Calculated properties

Task: estimate the DFT-PBE result for a 2D slab of MoSeTe.
Answer: mean distance to the nearest neighbour 2.623 Å, height between the outermost atoms 3.606 Å, lattice constant a 3.382 Å and mean distance from the Mo site to its 6 nearest neighbours 2.660 Å

Task: estimate the HSE03 result for Ti$_2$SrBaO$_6$ (Fm-3m, cubic) (+1.12% shear strain between [001] and [110]).
Answer: calculated band gap 2.87 eV
Experiment gives Ti2SrBaO6 (alloy, Pm-3m) a band gap of 3.46 eV (film, optical absorption edge).